Ti2AlN MAX phase by PBE → E_form -1.2 eV per atom
ZnSiO3 (C2/m, monoclinic) by PBE → unit-cell parameter a 12.31 Å, b lattice parameter 2.860 Å, unit cell dimension c 5.821 Å, density 4.761 g/cc, mean nearest-neighbour (NN) spacing 1.782 Å, ∠(a, c) of the conventional cell 105.7 ° [measured: ZnSiO3 (ilmenite, R-3): density 5.253 g/cm³ (X-ray density, powder X-ray diffraction)]
ZnGeSe3, ultrathin sheet by PBEsol+D3(BJ) (remark: doubtful) → workfunction 6.2 eV
Ba3ZrNbSnO9 (Amm2, orthorhombic) by SevenNet-l3i5 (machine-learned potential) → mean atomic volume 15 Å³ per atom
Ti2TaVO8 (Pmm2, orthorhombic) by PBE → net spin moment 0.1 μ_B/atom
Cs2RbInF6 (Fm-3m, cubic), [111] axis strained by -4.5%, remaining dimensions unchanged by PBEsol (remark: doubtful) → hole effective mass (harmonic mean over directions) 1.611 m_0
AuCu2AsTe4 (P-42m, tetragonal) by PBE → density 6.558 g/cc, mean nearest-neighbour (NN) spacing 2.618 Å, unit-cell parameter a 6.140 Å, unit cell dimension c 6.107 Å, mean bond length between the Te site and its 4 nearest neighbours 2.656 Å
RhTe2 (Pnnm, orthorhombic), ε_[010] = -0.5%, uniaxial by PBEsol → longest Te–neighbour distance in the first coordination sphere 2.962 Å, mean lateral strain ε_lat 0.173 %
ordered Sn0.25Ge0.25Si0.5O2 (Imm2, orthorhombic), P = 15 GPa by SevenNet-0 (machine-learned potential) → mean atomic volume 9 Å³ per atom
PdFe2 (Immm, orthorhombic) by WC → net spin moment 2.0 μ_B/atom
wurtzite InN (P63mc, hexagonal) by GFN1-xTB (tight binding) → Hill shear modulus 28.57 GPa, aggregate Young's modulus Y (VRH) 76.26 GPa, c11 118.8 GPa, c12 56.96 GPa, c13 52.35 GPa, c33 131.0 GPa [measured: C12 104 GPa (298 K); InN (P63mc): C11 225 GPa (film, grazing-incidence inelastic x-ray scattering), C13 108 GPa (film, grazing-incidence inelastic x-ray scattering), C33 265 GPa (film, grazing-incidence inelastic x-ray scattering)]
AgTlZn2H6 (P4/mmm, tetragonal), P = 5 GPa by PBEsol → unit-cell parameter a 3.500 Å, unit cell dimension c 7.865 Å, density 7.742 g/cc, mean nearest-neighbour (NN) spacing 1.940 Å, mean bond length between the Ag site and its 12 nearest neighbours 2.534 Å
AuGaSSe, ultrathin sheet by PBE → mean nearest-neighbour (NN) spacing 2.473 Å, vertical distance between the top and bottom atoms 4.601 Å, unit-cell parameter a 3.881 Å, mean bond length between the Au site and its 4 nearest neighbours 2.497 Å
IrCo2Al6 (P4/mmm, tetragonal), P = 4 GPa by PBEsol → mean atomic volume 15 Å³ per atom
ordered CdS0.25Se0.25Te0.5 (Pm, monoclinic), ε_[010] = +0.5%, uniaxial by PBE → strain-induced change in total energy 0.072 meV atom⁻¹, uniaxial normal stress (compression negative) 0.199 GPa
pyrite-type CdS2 (Pa-3, cubic) by MACE-MPA-0+D3(BJ) (machine-learned potential) → E_form -0.5 eV per atom
NbTiV2O8 (Pm) by MACE-MPA-0 (machine-learned potential) → mean atomic volume 11 Å³ per atom
Na2Bi2S3Se (Imm2), -1.6% uniaxial strain along [001] by PBE → longest S–neighbour distance in the first coordination sphere 3.066 Å, mean lateral strain ε_lat 0.164 %
CaCdGeP2 (P63mc, hexagonal), ε_[11-20] = -1%, uniaxial by PBE → strain-induced change in total energy 0.585 meV atom⁻¹, uniaxial normal stress (compression negative) -0.784 GPa
ordered ZnS0.4Se0.4Te0.2 (R3m, rhombohedral), -0.8% equibiaxial strain in (0001) by PBEsol → strain component in the direction normal to (0001) 0.517 %
ZrGeTe4 (Cmc21), -2.4% uniaxial strain along [001] by PET-MAD-S 1.6+D3(BJ) (machine-learned potential) → strain-induced change in total energy 2.993 meV atom⁻¹, uniaxial normal stress (compression negative) -1.371 GPa
Th3In5 (Cmcm, orthorhombic) by PET-OMat-S (machine-learned potential) → E_form -0.4 eV per atom
NbSnO4 (R-3m) by LDA → electronic density of states near the Fermi level (within about 0.2 eV) 0.299 states/eV per atom
CuZr (Cm) by PBEsol → unit-cell parameter a 6.401 Å, b lattice parameter 8.158 Å, unit cell dimension c 5.384 Å, density 7.607 g/cc, mean nearest-neighbour (NN) spacing 2.618 Å, ∠(a, c) of the conventional cell 106.0 ° [measured: CuZr (amorphous): density 7.3 g/cm³ (metallic glass)]
La2CoCuSb4 (P-4m2, tetragonal) by PBE → mean atomic volume 25 Å³ per atom
ordered Hf0.75Zr0.25O2 (P-4m2, tetragonal), +2% equibiaxial strain in (110) by PET-OMAD-S (machine-learned potential) → strain-induced change in total energy 10.45 meV atom⁻¹, direction-averaged in-plane stress σip (positive for tension) 7.300 GPa
MgO (Fm-3m, cubic) by PBE+D3(BJ) → conduction-band effective mass 0.35 m_0
NiBi2VO6 (R3) by PBE+U → net spin moment 0.3 μ_B/atom
TiTaC2 (Pmmn, orthorhombic), [001], [100] shear strain component = +4.5% by PET-MAD-S 1.6 (machine-learned potential) (remark: without LO-TO splitting) → ω_max(Γ) 681 cm^-1
GaAl2Sb3 (Imm2), +1.5% uniaxial strain along [010] by PBEsol → conduction-band effective mass 0.16 m_0
Cu2TlTe2 (I4/mmm, tetragonal), +0.5% equibiaxial strain in (001) by PBE → strain component in the direction normal to (001) -0.472 %
Ni4Ag3In3 (P2/m), +2.25% biaxial strain in the (100) plane by PBE → mean atomic volume 18 Å³ per atom